compound; space group; system; measured; method; remark; result
WS2; P63/mmc; -; formation enthalpy = -259.4 kJ/mol (C7, 298.15 K); DFT-LDA; doubtful: it includes the strain energy of another functional's geometry; E_form -1.04 eV/atom
Bi2OS2; P4/nmm; two-dimensional structure, 1-layer; -; HSEsol; -; E_vac − E_CBM 4.15 eV
TlF-I; P4/nmm; two-dimensional structure, 4 monolayers; -; HSE06@PBE; -; calculated smallest direct gap 3.952 eV
ordered In0.5Al0.5P0.5As0.5; P3m1; -; -; GGA-PBEsol; -; "calculated widest DOS gap near the Fermi level EF 0.784 eV; calculated ε(lowest unoccupied) − ε(highest occupied) 0.784 eV"
Zn2CaSb2; P-3m1; Sr atom occupying a Ca lattice site (Sr_Ca), 1/6 substitution; -; PET-OMAD-S (machine-learned potential); -; energy of substitution -0.11 eV
Sc2AlN3; Immm; (001) surface, 4.6 Å film; -; GGA-PBE; doubtful: it includes the strain energy of another functional's geometry; surface energy γ 2.88 J/m^2
RhO2; P42/mnm; (110) surface, 6.3 Å film; -; r²SCAN+rVV10; doubtful: it includes the strain energy of another functional's geometry; surface energy γ 1.69 J/m^2
8H-ZnS; -; Te atom occupying a S lattice site (Te_S) (site 1 of 4), 1/24 substitution; -; SevenNet-0 (machine-learned potential); -; energy of substitution 1.19 eV
magnesite (MgCO3); R-3c; N atom occupying an O lattice site (N_O), 1/18 substitution; -; GGA-PBEsol; -; energy of substitution 4.54 eV
beta-Ga2O3 (100); C2/m; 11.9 Å thick layer; electron affinity = 4 eV (single crystal, (100) face, photoemission spectroscopy); GGA-PBE; -; E_vac − E_CBM 4.81 eV
ordered Sn0.5Ge0.5Se2; I-4; neutral Ge monovacancy (V_Ge), (001)-oriented, in-plane biaxial strain of +0.8%, supercell size 30 atoms; -; HSE; -; "calculated widest DOS gap near the Fermi level EF 2.123 eV; calculated ε(lowest unoccupied) − ε(highest occupied) 2.123 eV"
rhombohedral AlLaO3 (11-20); -; 10.7 Å thick layer; -; HSE; -; IP 7.16 eV